rhombohedral KLaTe2 [R-3m] by r2SCAN => mean atomic volume 39.3 Å3/atom; vs expt.: volume = 38.36 Å³/atom (diffraction)
trigonal LiIr2O6 [P321] by r2SCAN => B_0 210 GPa
tetragonal Zn2SnGeP4 [I-4] by r2SCAN => high-frequency dielectric constant ε_∞ (r2SCAN) 10.56
rhombohedral CaNi [R-3m] by r2SCAN+rVV10 (remark: the magnetic order is undecided) => total magnetic moment per atom 0.06 μB per atom
Ba4IrO6 [R-3c], (01-12) surface by r2SCAN => specific surface energy 0.87 J/m2
tetragonal Fe2Ni3 [I4/mmm], neutral vacant Fe site (Va_Fe) by r2SCAN => vacancy-induced change in total magnetic moment -2.1 μB
cubic MgHf3N4 [Pm-3m] by r2SCAN => total magnetic moment per atom 0.00 μB per atom
Mg3Al2Ge3 [Pnma], (001) surface by r2SCAN => work function Φ 3.76 eV
hexagonal Sc3Tc [P63/mmc] by r2SCAN+rVV10 => total magnetic moment per atom 0.00 μB per atom
monoclinic La2NiGa [P21/m], interstitial H atom (H_i) by r2SCAN => E_b of one added H atom 0.83 eV, effective volume of one added hydrogen atom 4.1 Å3, change in total magnetic moment of the cell on adding one H atom 0.00 μB
NdZnGa3 [I-4m2], (112) surface, slab: large by RPBE => ΔE_H (RPBE) -0.034 eV, RPBE E_ad(CO) -0.52 eV, ΔE(*H) − ΔE(*CO) (GGA-RPBE) 0.48 eV
orthorhombic lithium gallium selenide [Pna21] by r2SCAN+rVV10 => mass per unit volume 4.22 g/cc, decomposition energy (negative if stable) -73 meV atom⁻¹, cohesive energy of the solid 3.55 eV atom⁻¹; vs expt.: density = 4.24 g/cm³ (single crystal, calculated from X-ray cell)
monoclinic K3NaHf2Se6 [C2/m], no spin by r2SCAN+rVV10 => ΔE_f -1.58 eV atom⁻¹
α-strontium aluminate by evGW0 from r2SCAN => lowest direct quasiparticle bandgap at the evGW₀ level 7.76 eV; vs expt.: band gap = 6.5 eV
orthorhombic Mo13Cr3 [Amm2] by r2SCAN => mean atomic volume 15.1 Å3/atom
rhombohedral magnesium cyanamide [R-3m] by r2SCAN => equilibrium crystal shape (ECS) elongation 1.77, particle flatness (Wulff model) 1, Wulff area ratio A_{hkl}/A_total for the dominant form 100 %, surface energy weighted by Wulff facet area fractions 0.55 J/m2, energy of formation for a particle 5 nanometres in size -0.695 eV atom⁻¹, ECS sphericity 0.76